First-principles data

AuTlP₂ (space group #160), neutral antisite Au on the P sublattice (next to 1 Au and 3 Tl), simulation box of 28 atoms by GGA-PBEsol => mean outward shift of the defect site's first shell of neighbours 0.187 Å, largest shift of a host atom 0.548 Å
rutile titanium dioxide (space group #136), (100) surface plane, 4.6 Å thick film by revPBE => ionization energy 7.83 eV; vs measured: TiO2 (P42/mnm): ionisation energy 8.2 eV ((110) face)
AlGaNP (space group #156), (112̄0) surface plane, 5.2 Å thick film by HSEsol => electron affinity 3.86 eV
Ge3Si2C (space group P3m1), Ga substituting for Si (next to 4 Ge), 1 in 8 by GFN1-xTB (tight binding) => density of states within about 0.4 eV of the Fermi level 0.165 states/eV per atom
Nb₂SiC (space group #123), (110) surface plane, 4.8 Å thick film by optB88-vdW => density of states within about 0.2 eV of the Fermi level 0.533 states/eV per atom
Ni₃PdSi₄ (space group #11), (010) surface plane, 5.1 Å thick film by GGA-PBE => mean distance to the nearest neighbour 2.267 Å, distance between the film's outermost nuclei 3.486 Å, shortest distance between two atoms 2.215 Å
InSc₃YN₅ (space group #44), (010) surface plane, 4.6 Å thick film by optB88-vdW => calculated band gap 1.14 eV
platinum (Pt), (110) surface plane, 12.6 Å thick film by MEAM (force field) => surface energy 2.19 J/m²; vs measured: Pt (Fm-3m): mean surface energy 2.28 J/m² (at the melting point)
In₂SbBi (space group #11), (010) surface plane, 4.8 Å thick film by GGA-PBEsol => mean distance to the nearest neighbour 3.103 Å, distance between the film's outermost nuclei 2.881 Å, shortest distance between two atoms 3.006 Å
Ni₂Pd (space group #71), (100) surface plane, 4.0 Å thick film by GGA-PBE => mean distance to the nearest neighbour 2.435 Å, distance between the film's outermost nuclei 2.723 Å, shortest distance between two atoms 2.323 Å
PbInTe₂ (space group #123), (110) surface plane, 6.3 Å thick film by LDA (remark: doubtful) => density of states within about 0.2 eV of the Fermi level 0.336 states/eV per atom
MoSi₃C₄ (space group #215) by PET-OMat-S (machine-learned potential) (remark: not the ground state) => transverse speed of sound in a polycrystal 4.907 km/s, elastic Debye temperature 726.4 K
PbSiGe₂ (space group #156), neutral antisite Pb on the Ge sublattice (next to 3 Ge and 1 Si), vs. pure elements, 36 atoms/cell by SevenNet-l3i5 (machine-learned potential) => formation energy 0.54 eV
Fe₂MgO₃, (001) film, ~13 Å thick, outermost Fe replaced by Mn by GGA-PBEsol (remark: doubtful) => density of states within about 0.2 eV of the Fermi level 0.226 states/eV per atom, largest spin moment on one atom 4.190 μB
HfTi₂CN₂ (space group #139), (110) surface plane, 6.6 Å thick film by GGA-PBEsol => density of states within about 0.2 eV of the Fermi level 0.288 states/eV per atom
MgZn2O3 (space group Imm2), Mn substituting for Zn, 10% Mn by GGA-PBEsol => calculated gap between filled and empty levels 0.070 eV